DFT results

- Cs3Co4O8 (P2): r2SCAN+U volume 18.9 Å³ per atom
- KAuCl3 (I4/mmm, No. 139): r2SCAN+rVV10 volume 27.5 Å³ per atom
- bismuth (Im-3m, No. 229): r2SCAN+rVV10 volume 30.6 Å³ per atom [experimental value: Bi (R-3m): volume = 34.99 Å³/atom (4 K, diffraction)]
- CoFeSiO4 (Cmc21, No. 36): r2SCAN+U volume 10.3 Å³ per atom
- Na23Tb3Mn10O36 (P1, No. 1): r2SCAN+U volume 10.9 Å³ per atom
- Rb2HfF6 (P-3m1): r2SCAN volume 17.1 Å³ per atom [experimental value: volume = 17.43 Å³/atom (diffraction)]
- Na2HoSi2 (I4/mmm, No. 139): r2SCAN volume 22.1 Å³ per atom
- MnBO3 (P21/c, No. 14): r2SCAN+U volume 9.1 Å³ per atom
- Hf6Pt16Si7 (Fm-3m, No. 225): r2SCAN volume 15.6 Å³ per atom
- CsMn3ZnSb3 (Pma2, No. 28): r2SCAN volume 28.4 Å³ per atom
- HoZnPO (R-3m, No. 166): PBE volume 16.5 Å³ per atom
- CoAlSi (P4/nmm, No. 129): r2SCAN volume 13.2 Å³ per atom
- beta-barium orthotitanate: r2SCANh volume 17.7 Å³ per atom [experimental value: volume = 17.61 Å³/atom (diffraction)]
- KLaGeS4 (P21): r2SCAN volume 27.1 Å³ per atom
- Zr3Mn2Si3 (Cmcm, No. 63): r2SCAN volume 16.7 Å³ per atom
- CoPa2O6 (C2/c, No. 15): r2SCAN+U volume 12.5 Å³ per atom